## K3InBr4 in I4/mmm
PET-OMat-S (machine-learned potential) results
volume: 37.6 Å³/atom

## Si7C in Amm2, on the lattice of Ge7C
PBEsol results
density of states within about 0.2 eV of the Fermi level: 0.083 states/eV per atom

## ZnCo2Fe in Fm-3m
TM results
energy of formation: -0.08 eV/atom

## CuRh4 in I4/m
PBEsol results
density of states within about 0.4 eV of the Fermi level: 1.268 states/eV per atom
shear modulus (Hill average): 131.7 GPa
Young's modulus (Hill average): 339.3 GPa
elastic constant C11: 410.1 GPa
elastic constant C12: 185.9 GPa
elastic constant C13: 204.5 GPa

## B8 aluminum phosphide
HSE12s results
density of states within about 0.2 eV of the Fermi level: 0.102 states/eV per atom

## FeRu3 in C2/m
r2SCAN results
remark: not the ground state
volume: 13.3 Å³/atom

## SnGe2Pb2 in Cm
TPSS results
remark: doubtful: it includes the strain energy of another functional's geometry
energy of formation: 0.23 eV/atom

## NbSi2C3 in P3m1
PBEsol+DMFT results
largest lasting moment of a d shell in the paramagnet: 0.154 μB
largest instantaneous moment of a d shell: 1.631 μB
mass enhancement of the quasiparticles: 1.069

## BaYNO in P4/mmm
r2SCAN results
calculated band gap: 0.34 eV

## La2YSnN in P4/mmm
PBEsol results
resistivity times mean free path, ρλ (in the basal plane): 15.02 10⁻¹⁶ Ω m²
resistivity times mean free path, ρλ (along c): 14.10 10⁻¹⁶ Ω m²
Poisson's ratio (Hill average): 0.259
longitudinal speed of sound in a polycrystal: 4.613 km/s
transverse speed of sound in a polycrystal: 2.630 km/s
elastic Debye temperature: 300.3 K

## Mo2VNb in Fm-3m
r2SCAN results
density of states within about 0.2 eV of the Fermi level: 0.651 states/eV per atom
mean Fermi velocity: 6.839 10⁵ m/s
Drude plasma energy (mean over directions): 7.754 eV
resistivity times mean free path, ρλ (mean over directions): 6.567 10⁻¹⁶ Ω m²

## In2Ba3O6 in I4/mmm, +2% [110] uniaxial strain
r2SCAN50 results
calculated band gap: 5.04 eV
measured: unstrained In2Ba3O6 (tetragonal, I4/mmm): band gap 2.8 eV (powder)

## Zr4CN3 in P2/m
PBEsol results
density of states within about 0.2 eV of the Fermi level: 0.289 states/eV per atom
shear modulus (Hill average): 156.2 GPa
Young's modulus (Hill average): 388.9 GPa
Poisson's ratio (Hill average): 0.245
longitudinal speed of sound in a polycrystal: 7.996 km/s
transverse speed of sound in a polycrystal: 4.647 km/s

## SnAu4Pd in C2/m, ε_biax = +1.5% in the (010) plane
HSE06 results
volume: 17.9 Å³/atom

## Ta2NbN3 in Cm
PET-OMAD-S (machine-learned potential) results
lowest optical phonon at the zone centre (negative if imaginary): 158.2 cm⁻¹

## TaFeIr2 in I-4m2, on the lattice of CrFeIr2
PBEsol results
remark: without LO-TO splitting
top optical phonon: 252 cm-1

## Mo3TiS5Te3 in P3m1
r2SCAN+D3(BJ) results
density: 5.881 g/cm³
mean distance to the nearest neighbour: 2.493 Å
lattice constant a: 3.331 Å
lattice constant c: 25.82 Å
mean distance from the Ti site to its 3 nearest neighbours: 2.372 Å

## ordered Mg0.5Zn0.5C2N2S2 in I-4
r2SCAN results
remark: without LO-TO splitting
top optical phonon: 2215 cm-1

## ordered KNa0.5Li0.5S0.5Se0.5 in Pmm2
vdW-DF-C09 results
remark: without LO-TO splitting
top optical phonon: 321 cm-1

## Bi2La3Se in Immm, keeping the La3Bi2Te lattice
r2SCAN results
mean distance to the nearest neighbour: 3.270 Å
mean distance from the Se site to its 6 nearest neighbours: 3.259 Å

## wurtzite gallium arsenide in P63mc, ε_biax = -1.5% in the (11-20) plane
r2SCAN results
volume: 22.3 Å³/atom
measured: unstrained GaAs (F-43m): volume 22.59 Å³/atom (diffraction)

## MnCu in P4/mmm
HSE06 results
volume: 14.1 Å³/atom

## zinc-blende magnesium selenide in F-43m
LDA results
shear modulus (Hill average): 15.53 GPa
Young's modulus (Hill average): 42.31 GPa
elastic constant C11: 62.53 GPa
elastic constant C12: 45.56 GPa
elastic constant C44: 23.25 GPa
Poisson's ratio (Hill average): 0.362

## ZnPdCa2P2 in P-6m2
r2SCAN results
density: 4.323 g/cm³
mean distance to the nearest neighbour: 2.580 Å
lattice constant a: 4.084 Å
lattice constant c: 8.349 Å
mean distance from the Zn site to its 3 nearest neighbours: 2.358 Å

## ordered In1.5Ga0.5Ge2O7 in R-3m
HSE06 results
density: 6.876 g/cm³
mean distance to the nearest neighbour: 1.914 Å
lattice constant a: 6.841 Å
lattice constant c: 16.60 Å
mean distance from In to its 2 nearest neighbours: 2.153 Å
mean distance from Ga to its 2 nearest neighbours: 1.908 Å

## Ba2CaWO6 in C2/m, +2% uniaxial strain along [001]
DD-r2SCANH results
calculated band gap: 5.27 eV
measured: unstrained Ba2CaWO6 (I4/m): band gap 3.6 eV (powder, diffuse reflectance)

## LuCaSe2 in R-3m
rVV10 results
calculated band gap: 0.00 eV

## ordered Ga0.25In0.75As in P-3m1, +4.5% shear, axes [1-100] and [0001]
r2SCAN results
calculated band gap: 0.00 eV
measured: unstrained Ga0.25In0.75As (alloy, F-43m): band gap 0.57 eV (12 K, band-to-band photoluminescence peak)

## AsNS2F6 in C2/m, at a pressure of 1 GPa
r2SCAN+rVV10 results
volume: 14.4 Å³/atom

## AlPd2Hf in P63/mmc
r2SCAN results
lattice constant a: 4.265 Å
lattice constant c: 8.539 Å
density: 10.32 g/cm³
mean distance to the nearest neighbour: 2.636 Å

## Ta2NbAsP2 in Amm2, -3% uniaxial strain along [001]
PBEsol+DMFT results
calculated band gap: 0.00 eV

## Ga3BP3As in Amm2
r2SCAN results
lowest optical phonon at the zone centre (negative if imaginary): 85.55 cm⁻¹